First-principles data

rock-salt LaTe [Fm-3m], (110) facet, film thickness 9.0 Å / GGA-PBEsol (remark: doubtful) / DOS within ~0.2 eV of E$_F$: 0.793 states/eV per atom
zinc-blende SiC / DFT-LDA / lattice constant a: 4.338 angstrom; vs observed: a = 4.359 Å (β (fcc))
HfTiCN [R3m], (11-20) facet, film thickness 7.9 Å / GGA-PBEsol / work function φ: 3.12 eV
ordered Ge$_{1.5}$Si$_{1.5}$N$_4$ [P-6], point defect C$_{\mathrm{N}}$ (next to 1 Ge and 2 Si), with 6.25% carbon / GGA-PBEsol / lattice constant a: 7.876 angstrom / length of lattice vector c: 3.015 angstrom / average bond length at the dopant site (3 nearest neighbors): 1.847 angstrom / change in average atomic volume: 1.318 %
Al$_2$Si$_2$O$_7$ [C2/c], (001) facet, film thickness 4.4 Å / PBE0@PBE / calculated minimum vertical band gap: 6.274 eV
ordered ZnSe$_{0.5}$Te$_{0.5}$ [P3m1], (11-20) facet, film thickness 4.1 Å / HSE06@PBE / calculated minimum vertical band gap: 3.611 eV; vs observed: bulk ZnSe0.5Te0.5 (alloy, F-43m): band gap = 2.12 eV
Mo$_2$Ca$_2$SrBa$_3$O$_{12}$ [P-4m2] / HSE06@PBE / calculated energy band gap: 3.92 eV
BiIn [P4/nmm], point defect Sn$_{\mathrm{Bi}}$, +0.5% equibiaxial strain parallel to (001), Sn doping level 25% / AM05 / DOS within ~0.4 eV of E$_F$: 0.485 states/eV per atom
wurtzite CdSe, (10-10) facet, film thickness 7.6 Å / WC / calculated energy band gap: 1.30 eV; vs observed: bulk CdSe (hexagonal, P63mc): band gap = 1.74 eV
cubic SrF2 [Fm-3m], (110) surface, 4.1 Å film / GGA-PBEsol / γ$_{surf}$: 0.51 J/m^2; vs observed: SrF2 (fluorite, Fm-3m): surface energy = 0.42 J/m² (controlled cleavage)
MoSeTe [P-3m1], sheet, 1 layer / GLLB-SC / electron effective mass: 0.61 m0
rock-salt TiC, (001) facet, film thickness 8.6 Å / revPBE / work function φ: 4.32 eV; vs observed: work function = 3.8 eV ((001) face, experiment quoted from Oshima et al.)